First-principles data

Q: What does GGA-PBEsol give for ScHf4N4 (001) in I4/m (film thickness 4.5 Å)?
A: The surface energy is 1.74 J/m².

Q: What does GGA-PBEsol give for L12 TaIr3 (311) (film thickness 3.5 Å)?
A: The surface energy is 3.57 J/m².

Q: What does HISS give for CdHg2Zn3Se6 in Pmm2?
A: The theoretical widest gap near the Fermi level is 1.495 eV and the theoretical gap between filled and empty levels is 1.495 eV.

Task: estimate the HSE result for Ta2Ru3IrAl2 (110) in P4mm (film thickness 10.8 Å).
Answer: work function 4.74 eV

Q: What does GGA-PBEsol give for Ni2Pd2Cu in Cmcm?
A: The bulk modulus is 200 GPa.

Task: estimate the GGA-PBEsol result for TaTcIrAl (110) in F-43m (film thickness 6.5 Å).
Answer: surface energy 2.89 J/m²

Task: estimate the GGA-PBEsol result for a neutral Pd-on-Sb antisite (9-fold site) in SrPd6Sb4 in P-6m2 (33-atom cell).
Answer: density of states within about 0.4 eV of the Fermi level 0.535 states/eV per atom

Q: What does rVV10 give for Ta replacing Ag in AgNCO in P21/m (on 1 of 8 sublattice sites)?
A: The substitution energy is 2.10 eV.

Task: estimate the PET-OMat-S (machine-learned potential) result for Cd4SnS3Te2 in R3m.
Answer: lowest optical phonon at the zone centre (negative if imaginary) -34.93 cm⁻¹

Q: What does r2SCAN+rVV10 give for Ta replacing vanadium in Rb2VAs2 in Ibam (on 1 of 6 sublattice sites)?
A: The net spin moment of the cell is 6 μB and the largest spin moment on one atom is 1.624 μB.

Task: estimate the rVV10 result for Hf2Ta2Se2Te5S in Cm (remark: doubtful: the cells may differ in a second way, such as a distortion that only some of them made, so their differences needn't come from the stated change).
Answer: volume 27.4 Å³ per atom

Task: estimate the r2SCAN+SOC result for a neutral vacant Ca site in CaPt3P in C2/m (supercell of 30 atoms).
Answer: density of states within about 0.4 eV of the Fermi level 0.385 states/eV per atom

Q: What does LDA give for the (110) surface of HfZrGa2 in I41md (8.1 Å film)?
A: The work function is 4.59 eV.

Task: estimate the r2SCAN+rVV10 result for Ni6Zn8Ga in R-3.
Answer: formation energy -0.14 eV per atom

Task: estimate the HSE result for a neutral vacant Th site in C15 ThOs2 (24-atom cell, Os-rich growth conditions) (remark: doubtful: it includes the strain energy of another functional's geometry).
Answer: formation energy 2.88 eV

Q: What does GGA-PBEsol give for YWO4 in Cmmm (remark: without LO-TO splitting)?
A: The highest zone-center phonon is 795 cm⁻¹.

Q: What does HSE give for a 2D form of CuC4N2H4Cl2?
A: The theoretical widest gap near the Fermi level is 3.093 eV, the theoretical gap between filled and empty levels is 3.093 eV and the largest spin moment on one atom is 0.687 μB.

Q: What does PET-OMAD-S+D3(BJ) (machine-learned potential) give for Ge substituting for Ga (site 1 of 3) in In3Ga3As2Sb4 in Pmm2 (1 in 6)?
A: The substitution energy is 0.68 eV.

Task: estimate the r2SCAN+SOC result for the (110) surface of NbW3Mo2 in Imma (6.1 Å film) (remark: doubtful: it includes the strain energy of another functional's geometry).
Answer: surface energy 3.67 J/m²

Q: What does HSE06+D3 give for a 2D form of SrS2O6 (strontium dithionate) in R3 (2L)?
A: The electron affinity is 1.87 eV.

Q: What does r²SCAN give for CuIn2AsTe2 (100) in I-4m2 (film thickness 4.4 Å)?
A: The electron affinity is 3.88 eV.

Task: estimate the GGA-PBEsol result for Mg2Sc2Ir4B (101) in I4/mmm (film thickness 14.0 Å).
Answer: surface energy 1.63 J/m²

Q: What does PET-MAD-S 1.6 (machine-learned potential) give for Zr3TaSi2 in Fmm2?
A: The bulk modulus is 132 GPa.

Task: estimate the mBEEF result for LaScO3 (lanthanum scandate) in P-6m2.
Answer: theoretical smallest direct gap 2.487 eV
As measured, LaScO3 (Pnma) has a band gap of 6.0 eV (onset of optical conductivity).

Task: estimate the r2SCAN+rVV10 result for MgSc2Au in P4/mmm.
Answer: density of states within about 0.4 eV of the Fermi level 0.582 states/eV per atom

Task: estimate the PET-OMat-S (machine-learned potential) result for HfTa3C2As2 in P3m1.
Answer: bulk modulus 202 GPa

Task: estimate the HSE result for Y4AsTe3 (100) in I4/mmm (film thickness 15.0 Å).
Answer: work function 2.88 eV

Task: estimate the SevenNet-0 (machine-learned potential) result for O replacing P in SrPdP in I41md (on 1 of 10 sublattice sites).
Answer: substitution energy 0.10 eV

Q: What does TM give for PdAu6 in P4/mmm?
A: The density of states within about 0.4 eV of the Fermi level is 0.302 states/eV per atom.

Task: estimate the WC result for Gd2S3-type yttria (001) in Pnma (film thickness 19.2 Å) (remark: doubtful: it includes the strain energy of another functional's geometry).
Answer: surface energy 2.04 J/m²
In experiments on Y2O3 (cubic, Ia-3), the mean surface energy is 1.66 J/m² (surface enthalpy).

Q: What does HSE give for the (010) surface of CaCO3-IIIb in P-1 (12.1 Å film)?
A: The electron affinity is 1.13 eV.

Q: What does r²SCAN give for a (100) slab of Y2Pd2In (t ≈ 8 Å, outermost Pd atoms replaced with Pt)?
A: The work function is 3.20 eV.